DFT results

CsCl-type VMn by CHGNet 0.3.0 (machine-learned potential) → polycrystalline longitudinal elastic wave velocity vl 5.660 km/s, speed of sound (shear waves, polycrystal) 2.106 km/s, ΘD (elastic) 311.6 K
KLaTi2O6 (space group Fm-3m) by MACE-MPA-0 (machine-learned potential) → polycrystalline longitudinal elastic wave velocity vl 7.971 km/s, speed of sound (shear waves, polycrystal) 4.560 km/s, ΘD (elastic) 657.2 K
rock-salt InAs by PET-MAD-S 1.6 (machine-learned potential) → polycrystalline longitudinal elastic wave velocity vl 3.848 km/s, speed of sound (shear waves, polycrystal) 2.098 km/s, ΘD (elastic) 245.1 K [measured: InAs (F-43m): longitudinal speed of sound = 4.35 km/s, transverse speed of sound = 2.35 km/s; InAs (sphalerite, F-43m): Debye temperature = 249 K]
cubic ZrO2 (space group Fm-3m, no. 225) by SevenNet-0 (machine-learned potential) → polycrystalline longitudinal elastic wave velocity vl 7.640 km/s, speed of sound (shear waves, polycrystal) 3.942 km/s, ΘD (elastic) 584.2 K [measured: ZrO2 (phase not stated): longitudinal speed of sound = 7020 m/s (ceramic, sample density 5.70 g/cm3), transverse speed of sound = 3660 m/s (ceramic, sample density 5.70 g/cm3)]
rock-salt ScS by PET-OMat-S (machine-learned potential) → polycrystalline longitudinal elastic wave velocity vl 6.473 km/s, speed of sound (shear waves, polycrystal) 3.332 km/s, ΘD (elastic) 425.5 K
cubic Ti4C3N (space group Pm-3m, no. 221) by GFN1-xTB (tight binding) → polycrystalline longitudinal elastic wave velocity vl 9.283 km/s, speed of sound (shear waves, polycrystal) 5.127 km/s, ΘD (elastic) 798.5 K
cubic BaSnO3 (space group Pm-3m, no. 221), Pm-3m starting model by rigid-ion Morse (force field) → polycrystalline longitudinal elastic wave velocity vl 6.207 km/s, speed of sound (shear waves, polycrystal) 3.581 km/s, ΘD (elastic) 490.7 K [measured: longitudinal speed of sound = 6150 m/s (cubic, single crystal, 298 K, flux-grown), transverse speed of sound = 3.814 km/s (polycrystal, 95% dense, ultrasonic pulse-echo), Debye temperature = 497 K (single crystal, calorimetric, flux-grown, undoped)]
cubic Nb4C3N (space group Pm-3m, no. 221) by PET-OMAD-S (machine-learned potential) → polycrystalline longitudinal elastic wave velocity vl 7.549 km/s, speed of sound (shear waves, polycrystal) 4.171 km/s, ΘD (elastic) 624.2 K